Ga₃P₂As [P3m1], +2.25% uniaxial deformation along [0001]
functional: PET-OMat-S (machine-learned potential)
remark: without LO-TO splitting
highest Γ-point phonon frequency: 341 cm-1

titanium germanide TiGe [P6₃/mmc]
functional: DFT-r2SCAN
remark: without LO-TO splitting
highest Γ-point phonon frequency: 326 cm-1

titanium tin sulfide TiSnS₄ [P3̄m1], (0001) in-plane biaxial strain of +2.4%
functional: PBE+D3(BJ)
remark: without LO-TO splitting
highest Γ-point phonon frequency: 355 cm-1

ZrSiC2 [P3m1], -0.8% biaxial strain in the (0001) plane
functional: DFT-PBEsol
remark: without LO-TO splitting
highest Γ-point phonon frequency: 828 cm-1

magnesium mercury zinc oxide Mg₂HgZnO₄ [P4mm]
functional: MACE-MPA-0 (machine-learned potential)
remark: without LO-TO splitting
highest Γ-point phonon frequency: 524 cm-1

tungsten molybdenum sulfide WMoS₄ [P6̄m2], (0001) in-plane biaxial strain of +1%
functional: PBE+D3(BJ)
remark: without LO-TO splitting
highest Γ-point phonon frequency: 463 cm-1

cadmium magnesium zinc oxide Cd₃MgZn₂O₆ [P31m], +1% uniaxial deformation along [112̄0]
functional: DFT-PBEsol
remark: without LO-TO splitting
highest Γ-point phonon frequency: 539 cm-1

tantalum monoarsenide (TaAs) [P6̄m2]
functional: DFT (LDA)
remark: without LO-TO splitting
highest Γ-point phonon frequency: 255 cm-1
measured: TaAs (non-centrosymmetric body-centred tetragonal, I41md): highest zone-centre phonon = 260.9 cm⁻¹ (single crystal, 300 K, polarized Raman scattering)

strontium titanium hafnium oxide SrTi₂HfO₆ [R32]
functional: MACE-MPA-0 (machine-learned potential)
remark: without LO-TO splitting
highest Γ-point phonon frequency: 617 cm-1

YTaO4 [P-4m2]
functional: DFT-PBE
remark: without LO-TO splitting
highest Γ-point phonon frequency: 641 cm-1
measured: YTaO4 (M fergusonite (monoclinic)): highest zone-centre phonon = 825 cm⁻¹ (Raman-active modes only, Raman spectroscopy)

Zn₅S₄Te [I4̄m2]
functional: PET-OMat-S (machine-learned potential)
remark: without LO-TO splitting
highest Γ-point phonon frequency: 307 cm-1

hafnium orthosilicate (HfSiO₄) [Cmmm]
functional: DFT-PBE
remark: without LO-TO splitting
highest Γ-point phonon frequency: 831 cm-1
measured: HfSiO4 (I41/amd): highest zone-centre phonon = 1018 cm⁻¹ (Raman spectroscopy)

strontium hafnium niobium oxide Sr₂HfNbO₆ [I4/m]
functional: SevenNet-l3i5 (machine-learned potential)
remark: without LO-TO splitting
highest Γ-point phonon frequency: 772 cm-1

trilithium bismuthide (Li₃Bi) [Fm3̄m], fixed Li₃Zn cell
functional: MACE-MPA-0 (machine-learned potential)
remark: without LO-TO splitting
highest Γ-point phonon frequency: 378 cm-1

Si₈CGe₇ [C2]
functional: GFN1-xTB (tight binding)
remark: without LO-TO splitting
highest Γ-point phonon frequency: 496 cm-1

GaAs [P63/mmc]
functional: PBE+D3(BJ)
remark: without LO-TO splitting
highest Γ-point phonon frequency: 162 cm-1
measured: GaAs (F-43m): highest zone-centre phonon = 267.5 cm⁻¹ (zone-centre TO phonon)

HfSiC₂ [P6₃mc], (0001) in-plane biaxial strain of -0.8%
functional: DFT-PBEsol
remark: without LO-TO splitting
highest Γ-point phonon frequency: 838 cm-1

KSr2AsCl2 [P-6m2]
functional: PET-MAD-S 1.6 (machine-learned potential)
remark: without LO-TO splitting
highest Γ-point phonon frequency: 206 cm-1

HgZn₅STe₅ [Cm]
functional: PET-OMat-S (machine-learned potential)
remark: without LO-TO splitting
highest Γ-point phonon frequency: 239 cm-1

tin magnesium oxide SnMgO₂, nanosheet
functional: DFT (LDA)
remark: without LO-TO splitting
highest Γ-point phonon frequency: 646 cm-1

MgGaSe2I [P2/m]
functional: PET-OMat-S+D3(BJ) (machine-learned potential)
remark: without LO-TO splitting
highest Γ-point phonon frequency: 294 cm-1

PtCu₃Al₈ intermetallic [C222]
functional: PET-OMAD-S (machine-learned potential)
remark: without LO-TO splitting
highest Γ-point phonon frequency: 331 cm-1

K2PtBr4 [P4/mmm], +2.4% biaxial strain in the (001) plane, other dimensions held
functional: PET-OMat-S (machine-learned potential)
remark: without LO-TO splitting
highest Γ-point phonon frequency: 218 cm-1
measured: unstrained K2PtBr4 (P4/mmm): highest zone-centre phonon = 232 cm⁻¹ (powder, far-infrared transmission)

Tc₂Al intermetallic [I4/mmm]
functional: DFT-PBEsol
remark: without LO-TO splitting
highest Γ-point phonon frequency: 346 cm-1

zinc metasilicate (ZnSiO₃) [Imm2], input geometry with Cm symmetry
functional: DFT-r2SCAN
remark: without LO-TO splitting
highest Γ-point phonon frequency: 904 cm-1

Co₂FeMg intermetallic [P4/mmm]
functional: EAM (force field)
remark: doubtful: it relaxed to a cell whose proportions differ from the given one's by over 8%; without LO-TO splitting
highest Γ-point phonon frequency: 295 cm-1

copper silver chloride CuAgCl₂ [P4̄m2]
functional: DFT-PBEsol
remark: without LO-TO splitting
highest Γ-point phonon frequency: 240 cm-1

Co8Sb3As [P4mm]
functional: SevenNet-l3i5 (machine-learned potential)
remark: without LO-TO splitting
highest Γ-point phonon frequency: 262 cm-1

SnSiO4 [Cmmm], +2% biaxial strain in the (001) plane
functional: rigid-ion Morse (force field)
remark: without LO-TO splitting
highest Γ-point phonon frequency: 897 cm-1

zirconium ruthenium carbide ZrRu₃C [Pm3̄m], P = 2 GPa
functional: PET-OMat-S (machine-learned potential)
remark: without LO-TO splitting
highest Γ-point phonon frequency: 521 cm-1

cubic caesium antimonide, (110) in-plane biaxial strain of +0.8%
functional: DFT-PBE
remark: without LO-TO splitting
highest Γ-point phonon frequency: 65 cm-1

marcasite-type ruthenium diarsenide, uniaxial ε_[010] = +1.5%, ε⊥ = 0
functional: DFT-PBEsol
remark: without LO-TO splitting
highest Γ-point phonon frequency: 297 cm-1